We ran PBEsol on the (010) surface of GaInN5Sc3 (Imm2, orthorhombic) (film thickness 4.5 Å) and found that its E_vac − E_VBM is 4.13 eV. When Al3Ca2Ge2PdSr (Amm2, orthorhombic) is calculated with r2SCAN, the DOS near EF (about ±0.4 eV) is 0.384 states/eV per atom, the isotropic shear modulus μ (Hill approximation) is 46.66 GPa, the Hill Young's modulus EH is 113.2 GPa, the excess enthalpy over a mechanical mixture of P-62m Ca3PdAl3Ge2 and P-62m Sr3PdAl3Ge2 is 6.598 meV per atom, the νH is 0.213 and the polycrystalline longitudinal elastic wave velocity vl is 5.434 km s⁻¹. When CsHgSe3Y (Cmcm) is measured, the volume is 30.65 Å³/atom (153 K, diffraction). We ran PBEsol on CsHgSe3Y (Cmcm, orthorhombic) and found that its V/N is 30.4 Å3/atom. We ran HSE06 on the (10-10) surface of Mg3Y3IrZn2 (P-62m) (18.5 Å film) and found that its DOS near EF (about ±0.2 eV) is 0.822 states/eV per atom. We ran r2SCAN on the (11-20) surface of BiC2Y4Zn (P-6m2, hexagonal) (film thickness 9.1 Å) and found that its DOS near EF (about ±0.2 eV) is 0.258 states/eV per atom. When Sc substituting for Ti (next to 1 Ga, 12 Mn and 3 Ti) in Ti3Mn8Ga (P3m1) (1 in 9) is calculated with r2SCAN, the a is 4.690 Å, the c-axis lattice parameter is 7.740 Å, the avg. dopant–NN distance (16 neighbors) is 2.815 Å and the relative variation of the volume per atom is 0.857 %. When AlAu2Ba6 (Fmmm, orthorhombic) is calculated with HSE06, the DOS near EF (about ±0.2 eV) is 0.837 states/eV per atom. When B5P2AsBi2 (P1) is calculated with LDA, the orientationally averaged effective hole mass (harmonic average) is 0.362 mₑ. When As2Bi2SSe4Te (P2/m, monoclinic) is calculated with SCAN0 (remark: doubtful), the calculated band gap is 1.25 eV. When the (010) surface of TiSi (Cmmm) (12.4 Å film) is calculated with r2SCAN, the workfunction is 3.54 eV. When the (10-10) surface of IrRh2Sc3Sn3 (P-62m, hexagonal) (film thickness 12.8 Å) is calculated with TM, the workfunction is 4.09 eV. We ran LDA on a sheet of BiSb2ScSe6 (remark: doubtful) and found that its EA is 4.78 eV.